First-principles data

Pb2HfTiO6 [Fm-3m], +2.4% uniaxial strain along [110], other dimensions held
functional: mBJ
electron effective mass: 1.16 m_e

CaMgS2 [R-3m], on the lattice of SrMgS2
functional: HSE06@PBE
computed min. direct gap: 4.239 eV

CoPdCu [P-3m1], +0.75% biaxial strain in the (0001) plane
functional: EAM (force field)
E_strained − E_unstrained: 1.198 meV atom⁻¹
avg. in-plane stress (+ = tension): 1.961 GPa

Ba3Ti2SnO9 [Amm2]
functional: rigid-ion Morse (force field)
remark: doubtful
average volume per atom: 13 Å3/atom

HfTi3N4 [C2/m]
functional: DFT (r2SCAN)
density of states within about 0.2 eV of the Fermi energy: 0.405 states/eV per atom

Si2CO6 [C222]
functional: PBE0@PBE
computed bandgap energy: 8.8 eV

CuO [P42/mmc], +4.5% shear strain between [110] and [001]
functional: DFT (PBEsol)
min. optical phonon freq. at Γ (imag. as negative): 172.7 1/cm

CuCoAl2 [P4/mmm]
functional: DFT (PBE)
density of states within about 0.2 eV of the Fermi energy: 0.515 states/eV per atom
average Fermi velocity: 4.641 10⁵ m/s

Co2Ni3Si10 [R-3m], +0.5% uniaxial strain along [0001]
functional: DFT (PBEsol)
a: 3.770 Å
lattice constant c: 46.53 Å
crystallographic density D_x: 5.000 g/cc
average nearest-neighbor distance: 2.292 Å
minimum first-shell coordination distance d_min of Ni: 2.305 Å
longest center-to-vertex distance in the Ni coordination polyhedron: 2.381 Å

Zr2Br3Cl5 [P1], +2% biaxial strain in the (001) plane
functional: DFT (LDA)
average volume per atom: 28 Å3/atom

Bi2FeAlO6 [C2/m]
functional: DFT (LDA)
remark: doubtful
net spin moment: 0.2 μB/atom

Fe2SSe, nanosheet, -1.5% uniaxial strain along a shortest lattice vector
functional: DFT (PBE)
uniaxial membrane stress (negative in compression): -0.072 N/m

willemite-II Si3N4, +1.5% uniaxial strain along [111], other dimensions held
functional: GFN1-xTB (tight binding)
electron effective mass: 0.78 m_e
expt.: Si3N4 (amorphous): electron mass 0.5 m_e (film, approximate value)

Ge [Ia-3]
functional: DFT (r2SCAN)
average volume per atom: 21 Å3/atom
expt.: Ge (Fd-3m): volume 22.63 Å³/atom (diffraction)

MgZnSe2 [P63mc], +1.2% biaxial strain in the (0001) plane
functional: PET-MAD-S 1.6 (machine-learned potential)
E_strained − E_unstrained: 2.183 meV atom⁻¹
avg. in-plane stress (+ = tension): 1.170 GPa

GaAl5PAs5 [P3m1], -2.25% biaxial strain in the (0001) plane
functional: GFN1-xTB (tight binding)
E_strained − E_unstrained: 8.651 meV atom⁻¹
avg. in-plane stress (+ = tension): -3.401 GPa

h-BN [P63/mmc], -1.5% biaxial strain in the (0001) plane
functional: DFT (LDA)
average volume per atom: 8 Å3/atom
expt.: unstrained BN (P63/mmc): volume 9.04 Å³/atom (diffraction)

CoZrH3 [Cmcm]
functional: DFT (LDA)
remark: doubtful
net spin moment: 0.0 μB/atom

GaAlP2 [P3m1], +0.8% uniaxial strain along [0001]
functional: DFT (r2SCAN)
remark: without LO-TO splitting
maximum zone-center phonon frequency (no LO-TO splitting): 439 1/cm

LiScO2 [P41212]
functional: hybrid DFT (HSE06)
computed min. direct gap: 5.908 eV

Sc2GaN3 [Immm]
functional: DFT (PBE)
heat of formation: -1.2 eV atom⁻¹

HfVO4 [R-3m]
functional: SevenNet-0 (machine-learned potential)
average volume per atom: 10 Å3/atom

B-phase VO2, +3.6% shear strain between [010] and [001]
functional: DFT (PBEsol)
net spin moment: 0.3 μB/atom

Nb4W2C3 [C2/m]
functional: LAK
density of states within about 0.2 eV of the Fermi energy: 0.400 states/eV per atom